Calculations on hexagonal YAu2Ga3 [P6/mmm] with GGA-PBEsol yield a V/N of 18.4 Å³/atom.
When unstrained SiC (24-layer polytype, R3m) is measured, the volume is 10.37 Å³/atom (diffraction). Calculations on trigonal silicon carbide [P3m1] (biaxially strained by +1.5% in the (11-20) plane) with BEEF-vdW yield a V/N of 10.7 Å³/atom.
Calculations on monoclinic V2MoRuN2 [C2] with r²SCAN yield a V/N of 11.0 Å³/atom.
As measured, ReSi (P213) has a volume of 13.61 Å³/atom (diffraction). With r²SCAN, we obtain for FeSi-type rhenium monosilicide a V/N of 13.6 Å³/atom.
With r2SCAN+D3(BJ), we obtain for hexagonal BaZnOTe [P63mc] a V/N of 25.5 Å³/atom.
Calculations on monoclinic K2ThAu2Te4 [C2/m] with PET-MAD-S 1.6 (machine-learned potential) yield a V/N of 35.4 Å³/atom.
With HSE12, we obtain for TiCu3 [Pmmn] a V/N of 12.9 Å³/atom.
With HSE12s+SOC, we obtain for orthorhombic TaPd5 [Cmmm] (biaxially strained by +2.4% in the (010) plane) a V/N of 15.4 Å³/atom.
Calculations on orthorhombic ordered Al0.5Ga0.5As0.75Sb0.25 [Amm2] with OFR2 yield a V/N of 24.1 Å³/atom.
Calculations on trigonal InPCl6 [P312] with r2SCAN+D3(BJ) yield a V/N of 25.3 Å³/atom.
With r²SCAN, we obtain for hexagonal Y3RuAl3Si2 [P-62m] a V/N of 19.4 Å³/atom.
With SevenNet-l3i5 (machine-learned potential), we obtain for orthorhombic Y2Ni2Sn [Immm] a V/N of 20.1 Å³/atom.